Computed values

r²SCAN+D3(BJ)+SOC predicts that triclinic C4H9NO2Se in P-1, No. 2 has a calculated energy band gap of 4.25 eV. GGA-PBEsol predicts that triclinic Sn2GeTeSe3 in P1, No. 1 (ordered P1 structure with 42% unlike-atom pairs) has an average DOS within approximately ±0.4 eV of the Fermi level of 0.360 states/eV per atom and a relative energy vs. Cm ordering of -0.722 meV atom⁻¹. PBEsol+SOC gives tetragonal Al4Co3Fe in P4/mmm, No. 123 a total magnetic moment per atom of 0.03 μB/atom. HSE gives Ir2PtNi in Cmcm a calculated energy band gap of 0.00 eV. r²SCAN predicts that FePt8 in I4/mmm has a formation energy from the elements of -0.17 eV/atom. WC gives NiAgBi4 in P4/mmm a calculated energy band gap of 0.00 eV. GGA-PBEsol predicts that CaPt2GaPb in P4/nmm (-2.4% biaxial strain in the (001) plane, other dimensions held) (remark: doubtful) has a total energy per atom referenced to zero strain of 15.66 meV atom⁻¹. SCAN gives LaSb in P4/mmm (remark: doubtful) an average DOS within approximately ±0.2 eV of the Fermi level of 0.401 states/eV per atom and an average vF of 3.749 10⁵ m/s. AM05+SOC predicts that B2 RuTa in Pm-3m, No. 221 has an average DOS within approximately ±0.2 eV of the Fermi level of 1.524 states/eV per atom and an average vF of 3.376 10⁵ m/s. r²SCAN+D3(BJ) gives hexagonal BTe3O3F15 in P6_3/m, No. 176 (biaxially strained by -3% in the (0001) plane) an atomic volume of 13.4 Å³ per atom. Experiment gives unstrained BTe3O3F15 (P63/m) a volume of 15.40 Å³/atom (diffraction). r²SCAN gives monoclinic Hf2Cu2In2Se5S in Pm, No. 6 (-3% [100] uniaxial strain) a total energy per atom referenced to zero strain of 1.886 meV atom⁻¹ and a uniaxial stress (+ tensile, − compressive) of -0.687 GPa. r²SCAN gives SnGeSi2O8 in Pm a calculated direct band gap of 3.152 eV.